| compound | space group | case | theory | remark | result | experiment |
|---|---|---|---|---|---|---|
| Ga4C | R-3m | +1% biaxial strain in the (0001) plane | LAK | - | density of states within about 0.4 eV of the Fermi energy 0.194 states/eV per atom | - |
| PbGe2SnTe5 | P3m1 | - | rev-vdW-DF2 | - | E_form -0.15 eV/atom | - |
| ordered Mg1.5Zn0.5SiO4 | R-3m, No. 166 | +2.4% (0001) biaxial strain | PBEsol | - | reciprocal of the direction-averaged inverse hole effective mass 1.417 m₀ | - |
| Ca4ZnO5 | I4/mmm, No. 139 | - | r2SCAN | - | conduction-band effective mass 0.49 m₀ | - |
| ordered Hf0.25Ti0.75S2 | I-42m, No. 121 | - | PBE | - | reciprocal of the direction-averaged inverse hole effective mass 0.388 m₀ | - |
| TbCoAs | P6_3/mmc, No. 194 | - | PBE | - | E_form -0.85 eV/atom | - |
| cubic LaAlO3 | Pm-3m, No. 221 | applied [110]–[001] shear of +2.25% | PET-OMat-S (machine-learned potential) | - | ΔE vs. the undeformed cell 2.612 meV atom⁻¹; shear stress σ_s 3.348 GPa | - |
| CoCu | P6_3/mmc, No. 194 | -0.8% [1-100] uniaxial strain | PBEsol | - | ⟨ε_⊥⟩ 0.262 % | - |
| Sr2CuTeO6 | I4/m, No. 87 | - | PBEsol | - | a 5.399 Å; c-axis length 8.556 Å; ρ_calc 6.157 g/cm³; mean nearest-neighbor separation 2.077 Å | a = 5.432, c = 8.467 Å (powder XRD) |
| GaAl2Sb3 | P3m1, No. 156 | +0.8% (10-10) biaxial strain | PET-OMAD-S+D3(BJ) (machine-learned potential) | without LO-TO splitting | maximum zone-center phonon frequency (no LO-TO splitting) 329 cm-1 | - |
| FeCo | R-3m, No. 166 | - | PBE | - | net spin moment 2.04 Bohr magnetons per atom | FeCo (phase not stated): saturation moment per atom = 2.4 μB (293 K) |
| Ti4VCN4 | R3m | - | SevenNet-l3i5 (machine-learned potential) | - | E_form -1.44 eV/atom | - |
| MgSiSb2 | Pna2_1, No. 33 | - | PBE | - | calculated bandgap energy 0.74 eV | - |
| Zr3Mg | Pm-3n, No. 223 | - | revPBE | doubtful | density of states within about 0.2 eV of the Fermi energy 1.046 states/eV per atom | - |
| CdS | P63mc | +3.6% shear strain between [11-20] and [1-100] | HSE06@PBE | - | calculated direct band gap 1.857 eV | unstrained CdS (zincblende, F-43m): band gap = 2.4 eV (300 K, direct) |
| HfTaN2 | P-6m2 | +1.5% uniaxial strain along [0001] | PET-OMAD-S (machine-learned potential) | without LO-TO splitting | maximum zone-center phonon frequency (no LO-TO splitting) 633 cm-1 | - |